According to hybrid DFT (HSE06), tetragonal calcium molybdenum oxide (CaMoO4) (space group No. 125) has a volume of 13.0 Å³/atom. Experimentally, CaMoO4 (I41/a) has a volume of 12.98 Å³/atom (diffraction).
At the DFT (r2SCAN) level, Ta2IrRu5Si4 (space group I4/mmm) shows a volume of 13.5 Å³/atom.
According to MACE-MPA-0 (machine-learned potential), trigonal In2Mg7 (space group No. 162) has a volume of 23.4 Å³/atom.
According to PET-MAD-S 1.6 (machine-learned potential), orthorhombic SnHgCu2Te4 (space group No. 42) has a volume of 30.4 Å³/atom.